Compound, Symmetry, System, experiment, Functional, Remark, Cell volume per atom [Å3/atom]
PtIr2Ge4, "R-3m, rhombohedral", -, -, DFT-r2SCAN, -, 16.9
VTe2, P63mc, at 2 GPa, VTe2 (C2/m) at ambient pressure: volume = 24.47 Å³/atom (diffraction), DFT (LDA), doubtful, 22.6
elemental phosphorus, "Cmme, orthorhombic", -, "P (Cmce): volume = 19.03 Å³/atom (293 K, diffraction)", rev-vdW-DF2, -, 18.3
aluminum orthoniobate, "Cmcm, orthorhombic", -, -, BLYP, -, 12.7
Ce4CuIn3, "P4/mmm, tetragonal", -, -, DFT-r2SCAN, -, 24.6
iridium(IV) fluoride, "Fdd2, orthorhombic", biaxially strained by +1% in the (100) plane, -, DFT-r2SCAN, -, 12.9
SnVS4, P-3m1, -, -, r²SCAN+D3(BJ)-ATM, -, 20.6
Y2Ni4AlSi3, "P-4m2, tetragonal", -, -, r²SCAN-L, -, 15.0